First-principles data

Task: estimate the GGA-PBEsol result for RuCo3Si4 (space group R3) (-0.5% uniaxial strain along [1-100]).
Answer: a-axis lattice constant 6.298 Å, cell length c 7.808 Å, crystal density 7.225 g/cm³, average nearest-neighbor distance 2.306 Å, smallest first-neighbour distance of ruthenium 2.365 Å and longest Ru–X distance (X = first-shell neighbor) 2.792 Å

Task: estimate the PBE+U result for calcium fluoride (space group P4$_2$/mnm, No. 136).
Answer: lowest optical phonon frequency at Γ (imaginary shown as negative) 60.99 cm⁻¹, mean high-frequency relative permittivity 2.086, orientationally averaged refractive index in the long-wavelength limit 1.444 and optical birefringence (extraordinary minus ordinary) 0.035
As measured, CaF2 (Fm-3m) has an electronic permittivity of 2.04 and a size of the birefringence of 0.0025 (evaporated film, from columnar microstructure, optic axis normal to film). As measured, CaF2 (fluorite) has a refractive index of 1.434 (single crystal, average index).

Task: estimate the r²SCAN result for Sr$_3$InFeO$_6$ (space group R$\bar{3}$c, No. 167).
Answer: magnetic moment 0.00 Bohr magnetons per atom

Task: estimate the DFT-LDA result for RuCo$_3$Si$_8$ (space group C2/m, No. 12) (under 10 GPa pressure).
Answer: density of states N(E) averaged over approximately E$_F$ ± 0.4 eV 0.395 states/eV per atom

Q: What does DFT-LDA give for LaScBr$_4$Cl$_2$ (space group Pm, No. 6) ([001] axis strained uniaxially by -1.5%) (remark: doubtful: the cell may not be fully relaxed)?
A: The direction-averaged hole mass m$_h$ (harmonic mean) is 2.554 mₑ.

Q: What does PBE+D3(BJ) give for ordered W$_{0.5}$Mo$_{0.5}$Se$_2$ (space group C2/m, No. 12) ([010] axis strained uniaxially by -4.5%) (remark: doubtful)?
A: The direction-averaged hole mass m$_h$ (harmonic mean) is 1.040 mₑ.

Task: estimate the GFN1-xTB (tight binding) result for GeSi4C5 (space group I-4m2).
Answer: VRH shear modulus G 131.7 GPa, Young's modulus (Voigt–Reuss–Hill average) 323.1 GPa, single-crystal elastic constant C11 396.5 GPa, single-crystal elastic constant C12 57.40 GPa and single-crystal elastic constant C13 136.0 GPa

Q: What does GGA-PBEsol give for LaZn$_2$ (space group P6/mmm, No. 191) (shear strain of +1.5% between the [1$\bar{1}$00] and [0001] directions)?
A: The density of states N(E) averaged over approximately E$_F$ ± 0.2 eV is 0.825 states/eV per atom, the avg. Fermi velocity v$_F$ is 4.035 10⁵ m/s, the strain energy is 0.312 meV per atom and the shear stress σ$_s$ is 0.335 GPa.

Q: What does MACE-MPA-0 (machine-learned potential) give for Bi$_2$PbZrO$_6$ (space group Pmm2, No. 25)?
A: The volume is 18.4 Å3/atom.

Q: What does GGA-PBE give for ordered Ga$_{0.5}$Al$_{0.5}$Sb (space group Cm, No. 8)?
A: The ΔH$_f$ is 0.05 eV atom⁻¹.

Q: What does GGA-PBE give for wurtzite ZnS (space group P63mc) (+1% uniaxial strain along [0001]) (remark: without LO-TO splitting)?
A: The highest Γ-point phonon frequency is 316 cm⁻¹.
Experimentally, unstrained ZnS (F-43m) has a highest zone-centre phonon of 277 cm⁻¹ (Raman scattering at room temperature).

Task: estimate the DFT-LDA result for RuFe$_3$C$_4$ (space group R3, No. 146) (under biaxial strain of -2.25% in the (11$\bar{2}$0) plane).
Answer: volume 8.3 Å3/atom